First-principles data

ordered Ga0.5Al0.5P (P3m1, #156) by GFN1-xTB (tight binding) → volume per atom 21.9 Å3/atom
cristobalite-like BPO4, under biaxial strain of +1.5% in the (110) plane by r2SCAN meta-GGA → volume per atom 10.8 Å3/atom; vs experiment: unstrained BPO4 (I-4): volume = 10.38 Å³/atom (diffraction)
HfTi3Al2C2 (P3m1) by DFT (PBEsol) → volume per atom 14.3 Å3/atom
BAlP2 (P3m1, #156) by DFT (PBEsol) → volume per atom 15.8 Å3/atom
Cd2PbS3 (I-4m2, #119) by PBEsol+D3 → volume per atom 27.0 Å3/atom
GaAlO3 (R3m) by PET-OMat-S+D3(BJ) (machine-learned potential) → volume per atom 10.5 Å3/atom
4H-ZnS (P63mc), started as P63mc by PET-OMAD-S (machine-learned potential) → volume per atom 19.2 Å3/atom; vs experiment: volume = 19.81 Å³/atom (4-layer polytype, diffraction)
face-centered tetragonal In, under biaxial strain of +1.5% in the (001) plane by PET-OMAD-S (machine-learned potential) → volume per atom 25.6 Å3/atom; vs experiment: unstrained In (I4/mmm): volume = 26.14 Å³/atom (diffraction)
ZnCdSe2 (P-4m2) by DFT (PBE) → volume per atom 26.4 Å3/atom
CaPbF6 (Fm-3m, #225) by DFT-LDA → volume per atom 19.1 Å3/atom
cubic K3Bi (Fm-3m) by r2SCAN meta-GGA → volume per atom 39.8 Å3/atom; vs experiment: K3Bi (P63/mmc): volume = 45.17 Å³/atom (diffraction)
AgAl (Pmmn, #59) by MACE-MPA-0 (machine-learned potential) → volume per atom 16.8 Å3/atom; vs experiment: AgAl (R-3m): volume = 17.18 Å³/atom (diffraction)
Pt2Al3 (P-3m1, #164) by DFT-LDA → volume per atom 15.5 Å3/atom
rock-salt MgO, under biaxial strain of +1% in the (111) plane by DFT (PBEsol) → volume per atom 9.5 Å3/atom; vs experiment: unstrained MgO (Fm-3m): volume = 9.34 Å³/atom (diffraction)
BeMgZnTe3 (P3m1, #156) by DFT (PBE) → volume per atom 28.7 Å3/atom
Li2CuSb (F-43m) by rVV10 → volume per atom 16.4 Å3/atom